DFT results

PET-OMat-S (machine-learned potential) run on FeMn7Ni8 (space group Fmmm, orthorhombic), -0.5% strain applied along the [100] axis (remark: doubtful: it relaxed to a cell whose proportions differ from the given one's by over 8%) finished: volume per atom = 12.3 Å3/atom
DFT-PBEsol run on CuIn2Sn3 (space group P63/mmc, hexagonal) finished: volume per atom = 24.8 Å3/atom
PBE+D3(BJ) run on MoSi2-type Au2Al (space group I4/mmm), -3% uniaxial strain along [001] (remark: without LO-TO splitting) finished: highest phonon wavenumber at q = 0 (without LO–TO splitting) = 205 cm-1
DFT-PBEsol run on Al5InSb6 (space group P3m1, trigonal) (remark: without LO-TO splitting) finished: highest phonon wavenumber at q = 0 (without LO–TO splitting) = 324 cm-1
DFT (LDA) run on NiO (space group Fm-3m, cubic), under biaxial strain of -0.75% in the (001) plane (remark: not the ground state; doubtful) finished: strain energy per atom = -1.078 meV per atom, average in-plane stress (σ_xx + σ_yy)/2 (tensile > 0) = -2.885 GPa
DFT-PBE run on Hf3Zr2N5 (space group R-3m) finished: DOS within ~0.2 eV of E_F = 0.335 states/eV per atom
DFT-PBE run on InNaS2 (space group R-3m, rhombohedral) finished: volume per atom = 21.7 Å3/atom [experimental value: volume 20.76 Å³/atom (diffraction)]
PBE0@PBE run on ZnCdTe2 (space group P-4m2) finished: theoretical direct gap E_g,dir = 2.450 eV
optB88-vdW run on IrCu2Al (space group R3m), on the lattice of AgCu2Al finished: DOS within ~0.2 eV of E_F = 0.517 states/eV per atom
DFT-PBE run on GeO4Ti (space group Cmmm, orthorhombic), under biaxial strain of +0.8% in the (001) plane finished: lowest zone-centre optic mode frequency (negative when imaginary) = 42.41 cm-1
r²SCAN+SOC run on L12 Ir3Ta finished: volume per atom = 14.8 Å3/atom [experimental value: volume 14.67 Å³/atom (diffraction)]
rev-vdW-DF2 run on Ge2Te5Ti2 (space group P-3m1, trigonal) finished: E_form = -0.35 eV per atom